Simulation summary

## Sn4AgPd (P4/mmm, No. 123)
r²SCAN results
phonon-limited basal-plane resistivity at 300 K: 19.36 μΩ cm
ρ_ph(300 K) along c: 15.89 μΩ cm
λ_e-ph: 0.633
electron mean free path (EMFP) at 300 K: 7.151 nm

## CoNbSi (P-62m, No. 189)
PBEsol results
remark: doubtful
phonon-limited basal-plane resistivity at 300 K: 217.6 μΩ cm
ρ_ph(300 K) along c: 87.30 μΩ cm
λ_e-ph: 0.380
electron mean free path (EMFP) at 300 K: 1.939 nm

## AuCuPt2 (I4/mmm, No. 139), at the lattice parameters of Pt2CuZn
PBEsol results
phonon-limited basal-plane resistivity at 300 K: 9.279 μΩ cm
ρ_ph(300 K) along c: 7.201 μΩ cm
λ_e-ph: 0.283
electron mean free path (EMFP) at 300 K: 11.28 nm

## Cu2ScMg (P6_3/mmc, No. 194)
r²SCAN results
phonon-limited basal-plane resistivity at 300 K: 23.11 μΩ cm
ρ_ph(300 K) along c: 17.13 μΩ cm
λ_e-ph: 0.388
electron mean free path (EMFP) at 300 K: 5.854 nm

## InTi2C MAX phase
r²SCAN results
phonon-limited basal-plane resistivity at 300 K: 8.733 μΩ cm
ρ_ph(300 K) along c: 42.92 μΩ cm
λ_e-ph: 0.134
electron mean free path (EMFP) at 300 K: 18.10 nm
measured: resistivity = 20 μΩ cm (300 K), resistivity = 20 μΩ cm (polycrystal, 295 K)

## Cu2LaMgGe2 (P-3m1, No. 164)
r²SCAN results
phonon-limited basal-plane resistivity at 300 K: 22.87 μΩ cm
ρ_ph(300 K) along c: 22.63 μΩ cm
λ_e-ph: 0.360
electron mean free path (EMFP) at 300 K: 8.002 nm

## CuSc2Si2 (P4/mbm, No. 127)
r²SCAN results
phonon-limited basal-plane resistivity at 300 K: 35.48 μΩ cm
ρ_ph(300 K) along c: 32.61 μΩ cm
λ_e-ph: 0.371
electron mean free path (EMFP) at 300 K: 5.261 nm

## W3MoC4 (P-6m2)
r²SCAN results
phonon-limited basal-plane resistivity at 300 K: 10.93 μΩ cm
ρ_ph(300 K) along c: 14.51 μΩ cm
λ_e-ph: 0.164
electron mean free path (EMFP) at 300 K: 23.38 nm

## Ni2PtMo (I-4m2, No. 119)
r²SCAN results
phonon-limited basal-plane resistivity at 300 K: 18.00 μΩ cm
ρ_ph(300 K) along c: 55.46 μΩ cm
λ_e-ph: 0.355
electron mean free path (EMFP) at 300 K: 4.606 nm

## GaAl2Zr (P4/mmm, No. 123), at the lattice parameters of ZrZn2Ga
PBEsol results
phonon-limited basal-plane resistivity at 300 K: 11.07 μΩ cm
ρ_ph(300 K) along c: 9.803 μΩ cm
λ_e-ph: 0.452
electron mean free path (EMFP) at 300 K: 8.916 nm

## Al3ZnMg3Ge2 (P-62m, No. 189)
r²SCAN results
phonon-limited basal-plane resistivity at 300 K: 24.81 μΩ cm
ρ_ph(300 K) along c: 21.70 μΩ cm
λ_e-ph: 0.392
electron mean free path (EMFP) at 300 K: 9.487 nm

## LuLaH4 (P4/nmm, No. 129), periodic 2/2 multilayer
PBEsol results
phonon-limited basal-plane resistivity at 300 K: 15.53 μΩ cm
ρ_ph(300 K) along c: 22.84 μΩ cm
λ_e-ph: 0.248
electron mean free path (EMFP) at 300 K: 9.579 nm